crystal  symmetry  system  lab value  method  result
Bi2O2ICl2  P-1  -  -  HSE06  computed smallest direct gap 2.32 eV
BaPTe3  P21/c  (101) surface  -  r2SCAN  surface energy γ 0.23 J m-2
Zr5Al2SiN  C2/m  spin-orbit: if heavy  -  r2SCAN  electrical resistivity of a square nanowire 8 nm wide at 300 K (r2SCAN, with any SOC correction) 109.9 μΩ-cm
rhombohedral In3GaTeSe3  #160  -  -  r2SCAN  compression modulus 19 GPa
rhombohedral Mg3NiO4  #166  -  -  r²SCAN+U+rVV10  compression modulus 181 GPa
triclinic BiNiO3  #2  -  -  HSE06, on the structure from r²SCAN+U  high-frequency dielectric constant 6.69
monoclinic Pb3(AsO4)2  #15  non-spin-polarized  Pb3(AsO4)2 (P21/c): volume 15.04 Å³/atom (diffraction)  r2SCAN  atomic volume 15.4 Å³ per atom
L11 CoPt  #166  -  CoPt (P4/mmm): formation enthalpy -25 kJ/mol (thermochemical compilation)  r2SCAN  heat of formation -0.05 eV atom⁻¹